Task: estimate the HSE06 result for Na2OS2Si [Cmc2_1, orthorhombic].
Answer: computed Eg^dir 4.85 eV

In experiments on MgTe (F-43m), the band gap is 3.4 eV (zincblende, direct, low temperature) and the band gap is 3.67 eV (2 K). In experiments on MgTe (wurtzite, P63mc), the density is 3.85 g/cm³.
Task: estimate the HSE06 result for zinc blende magnesium telluride.
Answer: computed Eg^dir 3.28 eV, computed band gap including spin-orbit coupling 2.99 eV, D_calc 3.73 g/cm³ and E_hull (compound itself excluded from the hull) -505 meV/atom

Task: estimate the HSE06 result for Bi3SbTe6 [R3m].
Answer: computed Eg^dir 0.74 eV and computed band gap including spin-orbit coupling 0.06 eV

Q: What does HSE06 give for Cr3O8Tl [C2/m, monoclinic]?
A: The computed Eg^dir is 3.28 eV, the D_calc is 4.25 g/cm³ and the E_hull (compound itself excluded from the hull) is 11 meV/atom.

Task: estimate the HSE06 result for chalcopyrite As2BeGe.
Answer: computed Eg^dir 1.69 eV, computed band gap including spin-orbit coupling 1.17 eV, D_calc 4.87 g/cm³ and E_hull (compound itself excluded from the hull) -63 meV/atom

Task: estimate the HSE06 result for KO2Sm [R-3m, rhombohedral] (remark: 4f levels left out).
Answer: computed Eg^dir 5.42 eV

In the lab, La4O12Ti3 (R-3) shows a band gap of 3.95 eV (powder, diffuse reflectance onset).
Q: What does HSE06 give for La4O12Ti3 [R-3, rhombohedral]?
A: The computed Eg^dir is 4.57 eV and the computed band gap including spin-orbit coupling is 4.55 eV.

Task: estimate the HSE06 result for Cu3NdS3 [P-31m, trigonal] (remark: 4f levels left out).
Answer: computed Eg^dir 2.27 eV

Task: estimate the HSE06 result for GeSiS3 [P21/c].
Answer: computed Eg^dir 2.89 eV

Q: What does HSE06 give for Ag8Cd3Sn4WSe12S4 [Cm]?
A: The computed Eg^dir is 0.37 eV.

Q: What does HSE06 give for AsClNbO5Rb [P4/nmm, tetragonal]?
A: The computed Eg^dir is 4.75 eV.

Task: estimate the HSE06 result for Na4Sr2SiAs4 [Cc].
Answer: computed Eg^dir 1.26 eV, computed band gap including spin-orbit coupling 1.21 eV, D_calc 3.37 g/cm³ and E_hull (compound itself excluded from the hull) -13 meV/atom